1. wurtzite gallium phosphide, uniaxially strained by -1.2% along [11$\bar{2}$0]: PBE computed direct gap E$_{g}$,dir 1.300 eV [experiment: GaP (P63mc): band gap 2.19 eV (nanostructure, film, 10 K, photoluminescence excitation)]
2. HZO (HfZrO$_{4}$) [#50]: SevenNet-0 (machine-learned potential) total-energy difference E − E_P4/nbm -16.42 meV atom⁻¹
3. ZnMg$_{6}$O$_{7}$ [#166]: rigid-ion Morse (force field) volume 9.5 Å3/atom
4. Ga4P3As [Amm2], +2.25% uniaxial strain along [100]: GW (G0W0@PBE) computed energy gap 1.76 eV [experiment: GaP0.75As0.25 (alloy, F-43m): band gap 2.12 eV (300 K, indirect, single-crystal epitaxial film, optical measurement)]
5. Co$_{6}$WTa [#123], -3.6% strain along the [110] axis, no transverse cell relaxation: PBE (remark: doubtful) net magnetic moment μ 0.05 μB/atom
6. barium stannate (BaSnO$_{3}$) [#87], lattice fixed to that of BaTiO$_{3}$: LDA+U effective mass of electrons 0.33 mₑ [experiment: BaSnO3 (cubic perovskite, Pm-3m): electron mass 0.19 m_e (film, 1.6e+19 carriers per cm³, n-type, at or below this carrier density)]
7. Ni$_{2}$CoFe [#166], (0001) in-plane biaxial strain of -0.5%: AM05 net magnetic moment μ 1.33 μB/atom
8. lithium aluminum disulfide (LiAlS$_{2}$) [#156], (0001) in-plane biaxial strain of -1.5%: PBEsol (0001) out-of-plane strain 1.163 %
9. tungsten dinitride (WN$_{2}$) [#194]: r2SCAN computed energy gap 1.45 eV
10. SnTiBa$_{2}$O$_{6}$ [#38]: PBEsol effective mass of electrons 0.41 mₑ
11. AlGa$_{5}$Sb$_{6}$ [#156]: PBE volume 30.0 Å3/atom
12. ZrHfPbBaO$_{6}$ [#47], uniaxially strained by +2% along [010]: r2SCAN (remark: doubtful) hole eff. mass (directional harmonic avg.) 1.563 mₑ